ZrHfN2 in P4/mmm was studied in r2SCAN, where its lowest Γ-point phonon frequency excluding acoustic modes (imaginary reported as negative) equals 175.9 1/cm. Mo2S2SeTe in P3m1 (+3% biaxial strain in the (0001) plane) was studied in LDA, where its V/N equals 20.0 Å³ per atom. Within PBEsol, a two-dimensional (2D) nanosheet of GeBiSbSe4 (remark: doubtful) is found to have a WF of 5.62 eV. Cs2FI in R-3m was studied in PBE, where its density ρ equals 4.083 g/cm3, its mean NN distance equals 3.351 Å, its a-axis length equals 4.812 Å, its lattice parameter c equals 25.05 Å and its average I-site bond length (6 nearest neighbors) equals 3.791 Å. Within HSE06@PBE, AlGaYN3 in Cm (uniaxial [001] strain of -1.5%) is found to have a calculated bandgap of 3.63 eV. Within PET-OMAD-S (machine-learned potential), ordered AlP0.8As0.2 in I-4 ((001) biaxial strain, ε = -2%) is found to have an E(ε) − E(0) of 5.994 meV per atom and an average in-plane stress (tensile positive) of -2.375 GPa. Within PBE, TiTlCsCl6 in P3m1 is found to have a V/N of 32.5 Å³ per atom. RuTa2N3 in P-6 was studied in MACE-MPA-0 (machine-learned potential), where its formation energy equals -0.47 eV per atom. zinc-blende InSb in F-43m was studied in PBEsol (remark: without LO-TO splitting), where its highest-frequency Γ mode without LO–TO splitting equals 173 1/cm. Experimentally, it has a highest zone-centre phonon of 184.8 cm⁻¹. GaSc4YN6 in Cm was studied in PBEsol, where its electron effective mass m* equals 0.22 mₑ. Within PET-OMAD-S (machine-learned potential), VTiTa2C4 in C2/m is found to have a V/N of 10.1 Å³ per atom. SnHfZnMgO6 in R3 (uniaxial [0001] strain of -1.2%) was studied in r2SCAN, where its a-axis length equals 5.264 Å, its lattice parameter c equals 14.06 Å, its density ρ equals 7.131 g/cm3, its mean NN distance equals 2.014 Å, its minimum distance from Mg to its nearest neighbors equals 2.024 Å and its longest Mg bond length in the first coordination shell equals 2.178 Å. Within PBE+U, Sr2BiNiO5 in Ima2 is found to have a total magnetic moment per atom of 0.00 μ_B/atom. LiIn in Pm-3m was studied in optB88-vdW, where its calculated bandgap equals 0.00 eV. Mn2SiO5 in Cmc2_1 was studied in PBE+U, where its a-axis length equals 14.45 Å, its b-axis lattice constant equals 4.568 Å and its lattice parameter c equals 5.218 Å. Within PBE, zinc-blende WN (under 8 GPa) is found to have an average DOS within approximately ±0.2 eV of the Fermi level of 0.898 states/eV per atom, an average band velocity magnitude at E_F of 4.909 10⁵ m/s and a H − H(WC-type) of 405.1 meV per atom.